Calculated properties

compound	space group	case	method	remark	result	experiment
Ba2MgCdZn2Se6	C2/m	+1.6% biaxial strain in the (010) plane	DFT (PBEsol)	-	volume 25.5 Å³/atom	-
Pt2Se3Te	P3m1	-	r2SCAN+D3(BJ)	-	volume 21.7 Å³/atom	-
InAl2P3	P6322	-2.4% isotropic strain within the (10-10) plane	PET-OMAD-S (machine-learned potential)	without LO-TO splitting	highest zone-center phonon frequency 371 cm-1	-
PbSrF6	R-3	-	r2SCAN meta-GGA	-	computed smallest direct gap 3.777 eV	-
Au4SrBa	Immm	-	HSE06 hybrid DFT	-	formation energy -0.70 eV/atom	-
Zn3Cd3S2Te4	P3m1	+1.12% [1-100]/[0001] shear strain	CAM-B3LYP	-	computed smallest direct gap 3.383 eV; energy relative to the unstrained cell 0.212 meV/atom; shear stress 0.209 GPa	-
TlBa2O3Br	P4/nmm	-	GAM	doubtful: it includes the strain energy of another functional's geometry	formation energy -1.68 eV/atom	-
InGa2BAs4	Pm	-	r2SCAN meta-GGA	-	formation energy -0.16 eV/atom	-
Nb3HfO6	R-3	-	DD-r2SCANH	-	computed smallest direct gap 2.615 eV	-
Cd5S2Se3	R3m	-1% isotropic strain within the (0001) plane	DFT (PBEsol)	-	energy relative to the unstrained cell 1.523 meV/atom; mean in-plane stress, positive in tension -0.918 GPa	-
Ga2O3	R-3	-	DFT (PBEsol)	-	lowest optical phonon at the zone centre (negative if imaginary) 133.2 cm⁻¹; mean lattice thermal conductivity at 300 K 7.545 W/(m K); lattice thermal conductivity across the c axis at 300 K 8.301 W/(m K); lattice thermal conductivity along the c axis at 300 K 6.033 W/(m K); mean lattice thermal conductivity at 300 K with a single isotope of each element 7.572 W/(m K)	Ga2O3 (β, C2/m): thermal conductivity = 0.2 W/(cm K)
Ge3As4	Fd-3m	-	r2SCAN meta-GGA	-	volume 22.2 Å³/atom	-
In3AlN2PAs	P1	-3% [001] uniaxial strain, lateral dimensions fixed	DFT (PBEsol)	-	computed smallest direct gap 0.354 eV	-
CoSrO2	P3121	-	rigid-ion Morse (force field)	-	elastic constant C44 22.60 GPa; highest zone-centre vibration of the computed cell 643.4 cm⁻¹; Poisson's ratio (Hill average) 0.367; longitudinal speed of sound in a polycrystal 4.791 km/s; transverse speed of sound in a polycrystal 2.197 km/s; elastic Debye temperature 294.8 K	-
ZnGaLa	C2/m	-	DFT (PBEsol)	-	bulk modulus 62 GPa	-
ZnAgSbO4	I-4	-	v2-sregTM	-	computed smallest direct gap 0.840 eV	-
Li3AgCl4	I-42m	-	DFT (PBEsol)	-	mean electron effective mass 0.47 m_e	-
Zr2WTaC4	P2/m	-	PET-OMat-S (machine-learned potential)	without LO-TO splitting	highest zone-center phonon frequency 689 cm-1	-
RhNiMg4	Cmmm	under biaxial strain of -3% in the (010) plane, other dimensions fixed	DFT (PBEsol)	-	density of states within about 0.2 eV of the Fermi level 0.373 states/eV per atom	-
YLa2Ag	P4/mmm	-	HSE06 hybrid DFT	without LO-TO splitting	highest zone-center phonon frequency 141 cm-1	-
SnCdK2O4	I-4	-	DFT (PBEsol)	-	volume 18.0 Å³/atom	-
Mo2MgO4	Fd-3m	pressurized to 3 GPa	PET-OMAD-S (machine-learned potential)	-	volume 10.8 Å³/atom	-
Cd3Zn2S5	R3m	-	HSE06 hybrid DFT	-	computed band gap 2.30 eV	-
Mg2SeTe	R-3m	-	PET-OMAD-S (machine-learned potential)	-	shear modulus (Hill average) 34.99 GPa; Young's modulus (Hill average) 86.37 GPa; energy relative to the R3m structure -24.77 meV/atom; Poisson's ratio (Hill average) 0.234; longitudinal speed of sound in a polycrystal 4.670 km/s; transverse speed of sound in a polycrystal 2.751 km/s	-
InScS2	P63/mmc	-1.5% isotropic strain within the (0001) plane	DFT (PBEsol)	-	volume 20.9 Å³/atom	-
MgRb2CsCl5	Immm	-	TASK	doubtful	hole mass (harmonic mean over directions) 3.787 m_e	-
WMnSr2O6	I4/m	-	HSE06 hybrid DFT	not the ground state	largest spin moment on one atom 4.389 μB	WMnSr2O6 (P21/c): ordered moment = 4.54 μB (for Mn, 2.4 K, neutron powder diffraction)
Al5Ni2Ru3	P4/mmm	-	rSCAN	-	volume 12.7 Å³/atom	-
AlCu2Ca	R-3m	-	r2SCAN meta-GGA	-	resistivity from phonons at 300 K (in the basal plane) 4.890 μΩ cm; resistivity from phonons at 300 K (along c) 23.22 μΩ cm; electron-phonon coupling constant λ 0.281; electrons' mean free path at 300 K 16.46 nm	-
Ga4ScN5	I4/m	-	HSE06 hybrid DFT	without LO-TO splitting	highest zone-center phonon frequency 667 cm-1	-
GaAgV2	P4/mmm	-	WC	-	density of states within about 0.2 eV of the Fermi level 0.970 states/eV per atom; mean Fermi velocity 3.041 10⁵ m/s	-
SrRhSn	P4/nmm	-	r2SCAN+SOC	-	formation energy -0.68 eV/atom	-